Q: What does SevenNet-l3i5 (machine-learned potential) give for Pd7PtSn (space group Fmm2)?
A: The volume per atom is 16 Å³/atom.

Task: estimate the EAM (force field) result for Co2NiPd (space group Pmm2).
Answer: volume per atom 12 Å³/atom

Task: estimate the PET-OMat-S (machine-learned potential) result for NbMoPt4 (space group Pmmm, No. 47).
Answer: volume per atom 16 Å³/atom

Task: estimate the r2SCAN result for Ti2CoNiGe2 (space group Pmc21, No. 26).
Answer: volume per atom 14 Å³/atom

When AgAlSe2 (I-42d) is measured, the volume is 23.83 Å³/atom (diffraction).
Task: estimate the r2SCAN result for AgAlSe2 (space group R-3m, No. 166).
Answer: volume per atom 23 Å³/atom

Q: What does MACE-MPA-0 (machine-learned potential) give for RuAgO4 (space group I41/a, No. 88)?
A: The volume per atom is 14 Å³/atom.

Task: estimate the PET-OMat-S (machine-learned potential) result for HfZrTi2Ge2 (space group Fmm2, No. 42).
Answer: volume per atom 18 Å³/atom

Q: What does HSE06 give for CaFePC (space group P4/nmm, No. 129)?
A: The volume per atom is 15 Å³/atom.

Measurements on OsSi (P213) find a volume of 13.22 Å³/atom (diffraction).
Q: What does SevenNet-0 (machine-learned potential) give for FeSi-type OsSi (space group P213, No. 198)?
A: The volume per atom is 14 Å³/atom.

Q: What does r2SCAN give for TaRuNiPt (space group Pmmm, No. 47)?
A: The volume per atom is 14 Å³/atom.

Q: What does PET-OMat-S (machine-learned potential) give for LaRhSi2 (space group Cmcm)?
A: The volume per atom is 19 Å³/atom.

Task: estimate the r2SCAN result for YNbSe4 (space group C2/c, No. 15).
Answer: volume per atom 25 Å³/atom

In experiments on AlAs (F-43m), the volume is 22.67 Å³/atom (diffraction).
Task: estimate the SevenNet-0 (machine-learned potential) result for rock salt AlAs.
Answer: volume per atom 19 Å³/atom

Q: What does PET-OMAD-S (machine-learned potential) give for Zr2Pd2InSb (space group I-42d, No. 122)?
A: The volume per atom is 21 Å³/atom.

Task: estimate the PBEsol result for Be2CuGaSe4 (space group I-42m, No. 121).
Answer: volume per atom 19 Å³/atom

Task: estimate the PBEsol result for Sc7TiMo2Al6 (space group C2, No. 5).
Answer: volume per atom 18 Å³/atom

In the lab, WP (Pnma) shows a volume of 14.39 Å³/atom (diffraction).
Task: estimate the r2SCAN-L result for WP (space group P-6m2, No. 187).
Answer: volume per atom 15 Å³/atom

Task: estimate the LAK result for Ba2Sr2IrS6 (space group R32).
Answer: volume per atom 26 Å³/atom

Q: What does PBEsol give for GaAlO3 (space group P21/m, No. 11)?
A: The volume per atom is 11 Å³/atom.

Task: estimate the PBEsol result for Cr4Sn (space group I4/m, No. 87).
Answer: volume per atom 13 Å³/atom

Task: estimate the EAM (force field) result for Ti4CoNiAl5 (space group Pm, No. 6) (remark: doubtful: it relaxed to a cell whose proportions differ from the given one's by over 8%).
Answer: volume per atom 17 Å³/atom

Q: What does PBEsol give for Y2Rh3Si (space group P63/mmc)?
A: The volume per atom is 17 Å³/atom.

Q: What does r2SCAN give for Zr2N2Se (space group P63/mmc, No. 194)?
A: The volume per atom is 15 Å³/atom.

Task: estimate the PBEsol result for Mn5Te6 (space group R-3, No. 148).
Answer: volume per atom 21 Å³/atom

Task: estimate the PBEsol result for MgPb4Se5 (space group C2/m, No. 12).
Answer: volume per atom 27 Å³/atom

As measured, ZrSiO4 (I41/amd) has a volume of 10.94 Å³/atom (diffraction).
Q: What does r2SCAN give for ZrSiO4 (space group C2/c)?
A: The volume per atom is 10 Å³/atom.

Task: estimate the SevenNet-l3i5 (machine-learned potential) result for BaPtSn3 (space group Fmm2, No. 42).
Answer: volume per atom 28 Å³/atom

Task: estimate the EAM (force field) result for Pt3Au (space group P4/mmm).
Answer: volume per atom 16 Å³/atom

Q: What does SevenNet-0 (machine-learned potential) give for Ti2NbGe2 (space group P4/mbm, No. 127)?
A: The volume per atom is 16 Å³/atom.

Task: estimate the MACE-MPA-0+D3(BJ) (machine-learned potential) result for SmSeO3Cl (space group Pnma, No. 62).
Answer: volume per atom 19 Å³/atom

Q: What does BEEF-vdW give for Cs3NaS2 (space group P-4m2, No. 115)?
A: The volume per atom is 43 Å³/atom.

Q: What does r2SCAN give for Cs2AuP (space group Cmcm, No. 63)?
A: The volume per atom is 35 Å³/atom.